DFT results

crystal, space group, system, theory, remark, result, experiment
TaRe2Mo2P5, Amm2, -, LDA, -, DOS within ~0.2 eV of EF 0.528 states/eV per atom, -
Ba2PbSnO6, P4/mmm, -, SevenNet-l3i5 (machine-learned potential), -, frequency of the lowest Γ-point optical mode (negative values denote imaginary frequencies) -66.21 cm-1, -
monoclinic HfO2, -, -, LAK, -, computed band-gap energy 4.78 eV, band gap 5.9 eV
PdCo3, R-3m, "-2.25% biaxial strain parallel to (0001), zero out-of-plane strain", PBEsol, -, magnetization M 1.33 μB per atom, -
Nb2Se5, I4/mmm, -, SevenNet-l3i5 (machine-learned potential), without LO-TO splitting, highest optical phonon frequency at Γ 273 cm-1, -
ordered AlSe0.5S0.5, -, "free-standing 2D crystal, biaxial in-plane strain ε = +3%", PBEsol, -, frequency of the lowest Γ-point optical mode (negative values denote imaginary frequencies) 71.36 cm-1, -
SnCdO2, P4mm, -, LDA, -, V/N 16.2 A^3/atom, -
Ga4TeSeS2, P3m1, -, MACE-MPA-0+D3(BJ) (machine-learned potential), -, shear modulus (VRH average) 15.15 GPa; E_VRH 38.57 GPa; second-order elastic constant C11 70.53 GPa; second-order elastic constant C12 22.88 GPa; second-order elastic constant C13 15.68 GPa; second-order elastic constant C33 30.15 GPa, -